Computed values

## Y6Co4NiPd (I4/mmm), uniaxial strain ∥ [100]: +2.4%
PET-OMat-S (machine-learned potential) results
remark: without LO-TO splitting
highest zone-center phonon: 194 cm⁻¹

## CsInSe2 (I-4m2), at the lattice parameters of CsInTe2
HSE06 results
remark: without LO-TO splitting
highest zone-center phonon: 188 cm⁻¹

## ScTiRe4 (F-43m), on the lattice of ScTiMn4
PET-OMat-S (machine-learned potential) results
remark: without LO-TO splitting
highest zone-center phonon: 459 cm⁻¹

## PbCdSn2Te4 (P2/m), -2.4% uniaxial deformation along [001], cell otherwise fixed
PBEsol results
remark: without LO-TO splitting
highest zone-center phonon: 123 cm⁻¹

## SnPb6S3Te4 (Cm)
PET-MAD-S 1.6 (machine-learned potential) results
remark: without LO-TO splitting
highest zone-center phonon: 217 cm⁻¹

## MgWS4 (P2/c), (100)-plane biaxial strain: -1.5%
PET-MAD-S 1.6 (machine-learned potential) results
remark: without LO-TO splitting
highest zone-center phonon: 467 cm⁻¹

## trigonal Se (P3121), +1% uniaxial strain along [0001]
r²SCAN+D3(BJ) results
remark: without LO-TO splitting
highest zone-center phonon: 232 cm⁻¹
measured: unstrained Se (P3221): highest zone-centre phonon = 237 cm⁻¹ (Raman-active A1 mode)

## Ti2N (P-3m1), strained +1.2% in shear between [11-20] and [1-100]
HSE06 results
remark: without LO-TO splitting
highest zone-center phonon: 595 cm⁻¹

## primitive-mixed CuAu Cu2ZnSnS4
PBEsol results
remark: without LO-TO splitting
highest zone-center phonon: 320 cm⁻¹
measured: Cu2ZnSnS4 (I-4): highest zone-centre phonon = 352 cm⁻¹ (single crystal, polarised Raman scattering)

## Y2ZrP3 (I4/mmm), -1% biaxial strain in the (001) plane
r²SCAN results
remark: without LO-TO splitting
highest zone-center phonon: 331 cm⁻¹

## rock-salt PbTe (Fm-3m)
LDA results
remark: without LO-TO splitting
highest zone-center phonon: 53 cm⁻¹
measured: highest zone-centre phonon = 25.81 cm⁻¹ (rocksalt, single crystal, 100 K, inelastic neutron scattering)

## Ga2Te3 (R-3m), at the lattice parameters of In2Te3
LDA results
remark: without LO-TO splitting
highest zone-center phonon: 159 cm⁻¹

## HfMnAu4 (P4/mmm)
HSE06 results
remark: without LO-TO splitting
highest zone-center phonon: 172 cm⁻¹

## MgTi2O5 (Cmcm), at the lattice parameters of MgCr2O5
PBEsol results
remark: without LO-TO splitting
highest zone-center phonon: 726 cm⁻¹
measured: MgTi2O5 (Cmcm): highest zone-centre phonon = 784 cm⁻¹ (at room temperature, by Raman spectroscopy, on a powder)

## CaZrSb (P4/nmm)
HSE06 results
remark: without LO-TO splitting
highest zone-center phonon: 237 cm⁻¹

## Rb2CuF5 (P4/mmm)
HSE06 results
remark: not the ground state; without LO-TO splitting
highest zone-center phonon: 506 cm⁻¹